Simulation summary

| Compound | Symmetry | System | Method | Remark | Result | measured |
|---|---|---|---|---|---|---|
| TiCu | Pnma | (100) surface, 10.4 Å film | EAM (force field) | - | surface energy 1.63 J/m2 | - |
| monoclinic Na2ZnSnO4 | C2/m, #12 | - | DFT-PBEsol | doubtful | hole mass (harmonic mean over directions) 1.760 m_e | - |
| orthorhombic Pd3Li3Al2 | Pmm2, #25 | Fe on the Pd site (FePd) (site 1 of 2), 1 out of 12 | DFT-PBE | - | substitution energy 1.38 eV | - |
| monoclinic ordered In0.5Al0.5As0.25P0.25Sb0.5 | Pm, #6 | - | PET-MAD-S 1.6 (machine-learned potential) | - | shear modulus (Hill average) 26.86 GPa; Young's modulus (Hill average) 69.29 GPa; highest zone-centre vibration of the computed cell 339.4 cm⁻¹; energy of mixing from InAlAsSb and InAlPSb in the Pm structure 7.802 meV/atom; Poisson's ratio (Hill average) 0.290; Vickers hardness (empirical estimate) 4.057 GPa | - |
| La4Sn2Pb | I-42d | - | MACE-MPA-0 (machine-learned potential) | - | transverse speed of sound in a polycrystal 1.821 km/s; elastic Debye temperature 185.7 K | - |
| Mn2PtNi9 | P4/mmm | - | DFT-PBEsol | - | net magnetic moment 1.05 μB/atom | - |
| cubic ordered Sn0.25Si0.75C | P-43m, #215 | neutral interstitial Sn (Sn_{i}), simulation box of 32 atoms | DFT-PBEsol | doubtful | net spin moment of the cell 0.003 μB | - |
| orthorhombic Ta3B4 | Immm, #71 | - | DFT-r2SCAN | - | density of states within about 0.2 eV of the Fermi level 0.244 states/eV per atom | - |
| Sc3InN4 | R-3m | (11-20) surface, 8.1 Å film | DFT-PBE | - | computed band gap 0.50 eV | - |
| Na2AgAs | Cmcm | - | DFT-PBE | - | shear modulus (Hill average) 15.63 GPa; Young's modulus (Hill average) 39.72 GPa; Poisson's ratio (Hill average) 0.271; longitudinal speed of sound in a polycrystal 3.503 km/s; transverse speed of sound in a polycrystal 1.964 km/s; elastic Debye temperature 227.4 K | - |
| tetragonal LiInTe2 | P4/mmm, #123 | - | DFT-PBEsol | - | lattice constant a 4.225 Å; lattice constant c 5.881 Å | - |
| cubic B4Sb3P | P-43m, #215 | - | PET-MAD-S 1.6+D3(BJ) (machine-learned potential) | - | energy of mixing from BP and BSb in the F-43m structure 93.34 meV/atom | - |
| hexagonal Pt6Si2Ge | P-6, #174 | - | PET-OMat-S (machine-learned potential) | - | bulk modulus 193 GPa | - |
| Ge2SiN4 | Pm | - | DFT-PBEsol | - | formation energy -0.54 eV/atom | - |
| D0a MoNi3 | - | - | DFT-r2SCAN | - | density of states within about 0.2 eV of the Fermi level 0.729 states/eV per atom | - |
| beta-PbO | Pbcm | sheet, 1 layer | rVV10 | - | ionization energy 4.88 eV | - |
| rutile RuO2 | - | (0 0 1) surface plane, film 6.2 angstroms in thickness | DFT-PBEsol | - | surface energy 1.97 J/m2 | - |
| tetragonal TaVC2 | P4/mmm, #123 | (1 1 0) surface plane, film 10.8 angstroms in thickness | revPBE+SOC | - | work function 3.66 eV | - |
| monoclinic ordered Hf0.75Zr0.25Se2 | C2/m, #12 | isolated sheet, 2 monolayers | PBE+D3(BJ) | - | computed band gap 0.35 eV | - |
| trigonal AlB3N4 | P3m1, #156 | (11-20) surface plane, film 5.4 angstroms in thickness | DFT-PBE | - | mean distance to the nearest neighbour 1.474 Å; distance between the film's outermost nuclei 4.909 Å; shortest distance between two atoms 1.405 Å | - |
| tetragonal Pd5PtZnAl | P4/mmm, #123 | - | DFT-PBEsol | - | volume 14.3 Å³/atom | - |
| trigonal Cd2ZnTe3 | P3m1, #156 | (11-20) surface plane, film 9.2 angstroms in thickness | PW91 | doubtful: it includes the strain energy of another functional's geometry | surface energy 0.19 J/m2 | - |
| monoclinic ordered AgAl0.75In0.25Te2 | C2, #5 | - | PET-OMat-S (machine-learned potential) | - | shear modulus (Hill average) 15.37 GPa; Young's modulus (Hill average) 40.92 GPa; highest zone-centre vibration of the computed cell 302.4 cm⁻¹; energy of mixing from AgInTe2 and AgAlTe2 in the I-42d structure 2.188 meV/atom; Poisson's ratio (Hill average) 0.331; longitudinal speed of sound in a polycrystal 3.390 km/s | - |
| Ag | - | (111) thin film, approximately 7 Å thick, with Co on the outermost Ag sites | DFT-PBE | - | spin polarisation near the Fermi level -81.00 %; largest spin moment on one atom 1.940 μB | - |
| BaPbRuSnO6 | I-4 | - | DFT-PBE | - | density 7.955 g/cm³; mean distance to the nearest neighbour 2.165 Å; lattice constant a 5.770 Å; lattice constant c 8.279 Å; mean distance from Pb to its 8 nearest neighbours 2.749 Å; mean distance from Ba to its 8 nearest neighbours 2.817 Å | - |
| cubic VCoSi | F-43m, #216 | As on the Si site (As_{Si}), 1 out of 8 | DFT-PBE | - | substitution energy 0.48 eV | - |
| orthorhombic Ca2PbO4 | Pbam, #55 | (0 1 0) surface plane, film 5.0 angstroms in thickness | DFT-PBE | - | surface energy 1.02 J/m2 | - |
| monoclinic ordered Zr0.5Ti0.5S2 | P2_1/m, #11 | (0 1 0) surface plane, film 5.5 angstroms in thickness | DFT-PBEsol | - | mean distance to the nearest neighbour 2.333 Å; distance between the film's outermost nuclei 6.479 Å; shortest distance between two atoms 2.208 Å | - |
| cubic BaZrO3 | Pm-3m | Ta substituting for Zr, 1 in 7 | DFT (LDA) | - | computed widest gap near the Fermi level 3.052 eV; computed gap between filled and empty levels 0.000 eV | undoped BaZrO3 (perovskite, Pm-3m): band gap = 5.0 eV (powder, optical spectroscopy) |
| rhombohedral AgAl | R-3m, #166 | (11-20) surface plane, film 7.3 angstroms in thickness | DFT-PBE | doubtful: it includes the strain energy of another functional's geometry | surface energy 0.76 J/m2 | - |
| hexagonal BN | P-6m2, #187 | isolated sheet, 3 monolayers | rev-vdW-DF2 | doubtful | mean electron effective mass 0.52 m_e | - |
| cubic EuTe | Fm-3m, #225 | - | DFT (LDA) | - | net magnetic moment 3.47 μB/atom | - |